DFT results

Within SCAN, Zr<sub>2</sub>CaPbO<sub>6</sub> (space group I-42m) is found to have a hole mass (harmonic mean over directions) of 1.356 m_e.
Ni<sub>7</sub>Pd (space group P2/m) (+3% biaxial strain in the (001) plane) was studied in PBEsol, where its lattice constant a equals 4.436 Å, its lattice constant b equals 2.592 Å, its lattice constant c equals 8.099 Å, its density equals 9.395 g/cm³, its mean distance to the nearest neighbour equals 2.448 Å and its shortest distance from Pd to its first shell of neighbours equals 2.541 Å.
CoFeB<sub>2</sub> (space group Pmn2<sub>1</sub>) was studied in MS2, where its theoretical band gap equals 0.00 eV.
BiBaO<sub>2</sub>Br (space group I4mm) was studied in BLYP, where its theoretical smallest direct gap equals 2.083 eV.
Measurements on ZrC (Fm-3m) find a bulk modulus of 214.2 GPa (NaCl type (B1), 298 K, porous sample, density 6.118 g/cm3). Within PBE, rock-salt zirconium carbide is found to have a bulk modulus of 223 GPa.
Within PBE, GeSi<sub>2</sub>O<sub>6</sub> (space group C222) (+1.6% biaxial strain in the (001) plane, other dimensions held) (remark: doubtful: it includes the strain energy of another functional's geometry) is found to have an energy relative to the unstrained cell of -7.851 meV/atom.
TiPb<sub>2</sub>SiO<sub>6</sub> (space group P4/mmm) was studied in PBEsol, where its density equals 8.716 g/cm³, its mean distance to the nearest neighbour equals 2.014 Å, its lattice constant a equals 3.857 Å, its lattice constant c equals 7.511 Å and its mean distance from the Si site to its 6 nearest neighbours equals 1.866 Å.
ordered In<sub>1.5</sub>Al<sub>0.5</sub>BP<sub>3</sub> (space group Cm) (at 2.5 GPa) was studied in PBEsol0, where its theoretical smallest direct gap equals 1.304 eV.
GaAlNP (space group Pmm2) (+1% biaxial strain in the (010) plane) was studied in LDA (remark: doubtful), where its density of states within about 0.2 eV of the Fermi level equals 0.039 states/eV per atom.
HAsTe<sub>3</sub> (space group R-3) was studied in vdW-DF-cx, where its energy of formation equals 0.24 eV per atom.
tin carbide (space group P6<sub>3</sub>mc) was studied in GW (G0W0@PBE), where its theoretical smallest direct gap equals 1.288 eV.
Within PBEsol, SnGeTi2O8 (space group P3) (at 1.5 GPa) is found to have a theoretical band gap of 3.65 eV.
When unstrained Ti2N (I41/amd) is measured, the volume is 12.58 Å³/atom (diffraction). δ′-dititanium nitride (-1% biaxial strain in the (100) plane) was studied in PBE, where its volume equals 12.6 Å³ per atom.
SnHfSSe<sub>3</sub> (space group P3m1) (-1% biaxial strain in the (0001) plane) was studied in TPSS (remark: doubtful: the gap is so narrow that the bands may be inverted), where its hole mass (harmonic mean over directions) equals 0.266 m_e.
InAlSb2 (space group R3m) was studied in r2SCAN, where its mean electron mass equals 0.05 electron masses.
MAX-phase GaTi<sub>2</sub>C (+5.4% shear strain between [0001] and [11-20]) was studied in r2SCAN, where its density of states within about 0.2 eV of the Fermi level equals 0.311 states/eV per atom.
PtPd2NiSi4 (space group Pm) (at 6 GPa) was studied in PBEsol, where its lattice constant a equals 5.401 Å, its lattice constant b equals 3.435 Å, its lattice constant c equals 5.846 Å, its density equals 8.866 g/cm³, its mean distance to the nearest neighbour equals 2.355 Å and its shortest distance from Pd to its first shell of neighbours equals 2.385 Å.
Within r2SCAN, potassium germanium iodide (space group R3m) is found to have a hole mass (harmonic mean over directions) of 0.191 m_e.
SnPb<sub>2</sub>S<sub>2</sub>Se (space group Imm2) (+3% biaxial strain in the (001) plane) was studied in MACE-MPA-0 (machine-learned potential), where its energy relative to the unstrained cell equals 11.77 meV/atom and its mean in-plane stress, positive in tension equals 2.216 GPa.
MoSeTe (space group P-3m1) (+1% biaxial strain in the (0001) plane) was studied in rev-vdW-DF2, where its strain normal to the (0001) plane equals -0.494 %.
Within TASK, Ga4Se3S (space group P3m1) (+5.4% shear strain between [11-20] and [0001]) is found to have a theoretical band gap of 2.03 eV.
NbBiBa<sub>2</sub>O<sub>6</sub> (space group P4/mmm) (at 4.5 GPa) was studied in WC, where its density of states within about 0.2 eV of the Fermi level equals 0.128 states/eV per atom.
Sn2ReS3Se3 (space group P3m1) was studied in rev-vdW-DF2, where its density equals 6.119 g/cm³, its mean distance to the nearest neighbour equals 2.583 Å, its lattice constant a equals 3.680 Å, its lattice constant c equals 17.51 Å and its mean distance from the Re site to its 6 nearest neighbours equals 2.496 Å.
Within LDA, V<sub>3</sub>Sb<sub>2</sub>Se<sub>3</sub> (space group P-62m) (on the lattice of V3As2Se3) is found to have a density of states within about 0.2 eV of the Fermi level of 0.812 states/eV per atom, a spin polarisation near the Fermi level of 39.02 % and a largest spin moment on one atom of 1.153 μB.
Within optB86b-vdW, iron diantimonide (space group I4/mcm) is found to have a net moment of 0.00 μB per atom.
Within PBEsol, CoCuIn2 (space group P-6m2) (at 3 GPa) is found to have a density of states within about 0.2 eV of the Fermi level of 0.682 states/eV per atom, a spin polarisation near the Fermi level of -26.16 % and a largest spin moment on one atom of 0.767 μB.
Within rev-vdW-DF2, NiPS3 (space group C2/m) is found to have an energy of formation of -0.35 eV per atom.
PbSnGe<sub>2</sub> (space group Pmn2<sub>1</sub>) (-1% biaxial strain in the (001) plane) was studied in PBE, where its density of states within about 0.2 eV of the Fermi level equals 0.125 states/eV per atom, its energy relative to the unstrained cell equals 1.174 meV/atom and its mean in-plane stress, positive in tension equals -0.631 GPa.
Within PBE, IrPd<sub>5</sub>GeSi<sub>2</sub> (space group Amm2) is found to have a theoretical band gap of 0.00 eV.
Within PBE, Zr<sub>2</sub>SnBaO<sub>6</sub> (space group Amm2) is found to have a density of 5.876 g/cm³, a mean distance to the nearest neighbour of 2.150 Å, a lattice constant a of 8.383 Å, a lattice constant b of 5.948 Å, a lattice constant c of 6.059 Å and a mean distance from the Sn site to its first shell of neighbours of 2.168 Å.
Within PBE, Pt<sub>3</sub>CoGeSi<sub>3</sub> (space group Pm) (-0.75% uniaxial strain along [100]) is found to have a theoretical band gap of 0.00 eV.
In experiments on C (P63/mmc), the volume is 5.66 Å³/atom (diffraction). lonsdaleite (carbon) was studied in rSCAN, where its volume equals 5.6 Å³ per atom.